With r2SCAN0, we obtain for double perovskite Sr2AlTaO6 (space group Fm-3m) (+1.5% biaxial strain in the (110) plane, other dimensions held) a calculated band-gap energy of 6.1 eV. Calculations on γ-Ge3N4 (space group Fd-3m) with AK13 yield a median photon energy of the optical transitions of 8.732 eV. With DFT (PBEsol), we obtain for PbTaNbV2O11 (space group #160) (ε_biax = +1% in the (0001) plane) a harmonic average of the effective mass of holes over crystal directions of 1.879 mₑ, an E(ε) − E(0) of 1.599 meV atom⁻¹ and a ⟨σ∥⟩ (tension positive) of 1.912 GPa. With DFT (PBEsol), we obtain for Cd3Y4Fe2 (space group #10) a minimum optical phonon frequency ω_min at the Γ point (imaginary modes negative) of 65.66 cm^-1. Calculations on CaS2 (space group Pna21) with MN12-SX yield a calculated direct band gap of 3.434 eV. Calculations on C12H8O4S4 (space group #20) (ε_biax = +1.2% in the (001) plane) with DFT-LDA yield a calculated band-gap energy of 1.4 eV. With vdW-DF-C09, we obtain for NaGaTe2 (space group #115) (ε_biax = +1% in the (001) plane) a calculated band-gap energy of 0.2 eV. Calculations on VHg (space group #11) with mBEEF yield an average vF of 3.375 10⁵ m/s. Calculations on Bi2Si3O9 (space group #176) (ε_[1-100] = +1.2%, uniaxial) with hybrid DFT (HSE06) yield a calculated direct band gap of 5.057 eV. With MACE-MPA-0 (machine-learned potential), we obtain for Cr8Ru (space group I4/mmm) a bulk elastic modulus of 199 GPa. With optB88-vdW, we obtain for K2ZrTaN6 (space group I4/mmm) a calculated band-gap energy of 0.0 eV. With DFT (PBEsol), we obtain for rock salt cadmium sulphide (space group #225) an atomic volume of 20 Å³/atom. In the lab, CdS (F-43m) shows a volume of 24.81 Å³/atom (diffraction). With CHGNet 0.3.0 (machine-learned potential), we obtain for SrRuFeO6 (space group #163) (ε_biax = -1.5% in the (0001) plane) an E(ε) − E(0) of 2.004 meV atom⁻¹ and a ⟨σ∥⟩ (tension positive) of -1.608 GPa. Calculations on C9H3BCl4F2N2 (space group P-1) with HISS yield a calculated direct band gap of 2.251 eV and a harmonic average of the effective mass of holes over crystal directions of 2.899 mₑ. With DFT (r2SCAN), we obtain for SbNO (space group #9) an electron effective mass m* of 0.47 mₑ. With SevenNet-l3i5 (machine-learned potential), we obtain for La3Cu4Si4 (space group #217) a modulus of rigidity (Hill average) of 23.98 GPa, a polycrystalline Young's modulus (Hill) of 65.26 GPa, a c11 of 131.3 GPa, a c12 of 51.31 GPa, a c44 of 16.81 GPa and a Poisson's ratio (Hill) of 0.360. With TASK, we obtain for Li2BaSiO4 (lithium barium orthosilicate) (space group #121) (ε_biax = -2% in the (100) plane) (remark: doubtful) an electron effective mass m* of 1.42 mₑ. With DFT (PBEsol), we obtain for AgScSiSe4 (space group #82) a formation energy per atom of -0.7 eV atom⁻¹. Calculations on ScZrTaO6 (space group #102) with DD-RSH-CAM yield a calculated direct band gap of 5.987 eV. With DFT (r2SCAN), we obtain for ordered Ta3W0.5Mo0.5 (space group #139) (ε_biax = +0.5% in the (110) plane) a density of states N(E) averaged over approximately EF ± 0.2 eV of 1.065 states/eV per atom, an E(ε) − E(0) of 0.918 meV atom⁻¹ and a ⟨σ∥⟩ (tension positive) of 1.398 GPa. Calculations on C13H6S12 (space group P-1) (at 0.5 GPa) with DFT-LDA yield a harmonic average of the effective mass of holes over crystal directions of 1.245 mₑ. With DFT-LDA, we obtain for Fe2CoMn3 (space group P2/m) (remark: not the ground state; doubtful) a density of states N(E) averaged over approximately EF ± 0.2 eV of 1.405 states/eV per atom. With DFT (r2SCAN), we obtain for MgCdZn2O4 (space group #160) a calculated band-gap energy of 0.8 eV. Calculations on LiReO4 (lithium perrhenate) (space group #110) with DFT (r2SCAN) yield a bulk elastic modulus of 30 GPa. With DFT (PBEsol), we obtain for CaSc2Te4 (space group #97) a minimum optical phonon frequency ω_min at the Γ point (imaginary modes negative) of 35.66 cm^-1. With PET-OMAD-S+D3(BJ) (machine-learned potential), we obtain for C10H10Cl2HgN6O2 (space group #2) (P = 1.5 GPa) (remark: without LO-TO splitting) a highest phonon wavenumber at q = 0 (without LO–TO splitting) of 3330 cm^-1. Calculations on Rh3Ni (space group #166) (with the lattice vectors of Co3Ni) with DFT (PBEsol) yield a density of states N(E) averaged over approximately EF ± 0.2 eV of 1.226 states/eV per atom, an average vF of 4.370 10⁵ m/s, a spin polarization near EF of -3.63 % and a maximum local spin moment of 0.138 μ_B. With DFT-LDA, we obtain for Al4S4SeTe (space group #12) an electron effective mass m* of 0.37 mₑ. With DFT (r2SCAN), we obtain for Rb3K2LiAs2 (space group R-3m) a modulus of rigidity (Hill average) of 7.40 GPa, a polycrystalline Young's modulus (Hill) of 19.10 GPa, a c11 of 31.89 GPa, a c12 of 11.58 GPa and a c13 of 3.21 GPa. With HSEsol, we obtain for Zr2Ni12Si7 (space group #147) (ε_biax = -2.4% in the (11-20) plane) a calculated band-gap energy of 0.0 eV. With hybrid DFT (HSE06), we obtain for InAlPAs (space group P3m1) (+3% uniaxial strain along [1-100], other dimensions held) an avg. NN distance rNN of 2.495 angstrom, a shortest As–X distance (X in the first shell) of 2.466 angstrom and a distance from As to its farthest first-shell neighbor of 2.596 angstrom. With DFT (PBEsol), we obtain for Ag5Pt2 (space group I4/mmm) a formation energy per atom of 0.0 eV atom⁻¹.